{"compound": "MgSiO3", "space_group": "C2/m", "method": "rigid-ion Morse (force field)", "remark": "without LO-TO splitting", "highest-frequency Γ mode without LO–TO splitting [cm⁻¹]": 924, "experimental value": "MgSiO3 (R-3): highest zone-centre phonon = 802 cm⁻¹ (powder, 293 K, Raman spectroscopy)"}
{"compound": "beta′-AgZn", "method": "PW91", "remark": "doubtful", "density of states within about 0.4 eV of the Fermi energy [states/eV per atom]": 0.243}
{"compound": "CaF2-type cobalt disilicide(110)", "system": "7.6 Å thick layer", "method": "GGA-PBE", "density of states within about 0.2 eV of the Fermi energy [states/eV per atom]": 0.696}
{"compound": "In3PAs2(11-20)", "space_group": "P3m1", "system": "8.5 Å thick layer", "method": "GGA-PBE", "remark": "doubtful: it includes the strain energy of another functional's geometry", "specific surface energy [J/m²]": 0.48}
{"compound": "SnGe3AsS2Cl", "space_group": "Pm", "method": "LDA", "remark": "doubtful: the cell and its end members may not have kept one structure", "alloy formation enthalpy from the Pm parent compounds Sn4AsS2Cl and Ge4AsS2Cl [meV/atom]": 34.13}
{"compound": "Pb2CGe(11-20)", "space_group": "R3m", "system": "4.1 Å thick layer", "method": "GGA-PBE", "calculated energy band gap [eV]": 0.47}
{"compound": "In4PAs2Sb", "space_group": "Pmm2", "system": "neutral In vacancy (next to 2 As and 2 P), 32-atom cell", "method": "HSEsol", "calculated energy gap between occupied and unoccupied states [eV]": 0.000, "highest spin moment of any atom [μB]": 0.198}
{"compound": "ZrGe2O6", "space_group": "C222", "method": "MACE-MPA-0 (machine-learned potential)", "volume per atom [Å³ per atom]": 19.9}
{"compound": "In2Ga3Al2As7", "space_group": "P1", "system": "Ni substituting for Ga (site 3 of 3), 1 in 6", "method": "GGA-PBEsol", "remark": "doubtful", "M_tot per cell [μB]": 0.221, "highest spin moment of any atom [μB]": 0.094}
{"compound": "ScNbB2", "space_group": "Pmn21", "system": "(100) surface, 4.7 Å film", "method": "r²SCAN", "density of states within about 0.2 eV of the Fermi energy [states/eV per atom]": 0.480}
{"compound": "In2SeS", "space_group": "P3m1", "system": "free-standing 2D crystal, 2 monolayers", "method": "PBE+D3(BJ)", "electron affinity [eV]": 4.53}
{"compound": "T2-phase sodium niobate", "method": "GGA-PBE", "bulk modulus B0 [GPa]": 130, "experimental value": "NaNbO3 (Pbcm): bulk modulus = 157.5 GPa (298 K)"}
{"compound": "Mn2SeTe", "space_group": "R3m", "method": "GGA-PBEsol", "remark": "not the ground state", "ΔEf [eV atom⁻¹]": 0.01}
{"compound": "InAlAsSb", "space_group": "R3m", "system": "(11-20) surface, 4.4 Å film", "method": "SCAN", "remark": "doubtful: it includes the strain energy of another functional's geometry", "specific surface energy [J/m²]": 0.50}
{"compound": "In2GaS4", "space_group": "P3m1", "system": "sheet, 2 layers", "method": "PBE+D3(BJ)", "mean nearest-neighbour distance [Å]": 2.459, "thickness t measured between outermost atomic centres [Å]": 22.29, "mean interlayer d-spacing [Å]": 12.62}
{"compound": "Ca2In2O5", "space_group": "Ima2", "system": "tin incorporated on the indium sublattice (4-fold site), on 1 of 8 sublattice sites", "method": "GGA-PBEsol", "remark": "doubtful", "M_tot per cell [μB]": 0.259, "highest spin moment of any atom [μB]": 0.037}